Simulation summary

[PBEsol] Zn2MgO3 (space group Cc): volume = 11.8 A^3/atom
[LDA] Pb2MgSe3 (space group P-3m1), biaxial ε∥ = +1.2%, (0001) plane: volume = 25.2 A^3/atom
[LDA] lithium niobite (LiNbO2), biaxial ε∥ = +2%, (10-10) plane: volume = 9.4 A^3/atom; vs expt.: unstrained LiNbO2 (P63/mmc): volume 9.66 Å³/atom (diffraction)
[CAM-B3LYP] hexagonal diamond elemental silicon (space group P6_3/mmc), biaxial ε∥ = -1.5%, (0001) plane: volume = 19.6 A^3/atom; vs expt.: unstrained Si (Fd-3m): volume 20.02 Å³/atom (300 K, diffraction)
[optB88-vdW] Ru2LaSi2B (space group P4/mmm): volume = 16.0 A^3/atom
[PBEsol+D3(BJ)-ATM] ordered Rb2Te0.5Se0.5 (space group P4/mmm): volume = 43.2 A^3/atom
[HSE06] ordered Sn0.2Si0.2Ge0.6 (space group C2/m): volume = 24.4 A^3/atom
[PBEsol] Al4N2PSb (space group Pm), uniaxial [001] strain of +1%: volume = 16.2 A^3/atom
[PBEsol] Zr3GaN (space group Cmcm): volume = 16.7 A^3/atom
[LDA] In4SrBaS4Se4 (space group C222), pressurized to 4 GPa: volume = 24.7 A^3/atom
[PBEsol] half-Heusler yttrium platinum antimonide: volume = 23.2 A^3/atom; vs expt.: volume 23.05 Å³/atom (diffraction)
[r2SCAN+rVV10] Au8Ni (space group I4/mmm): volume = 16.5 A^3/atom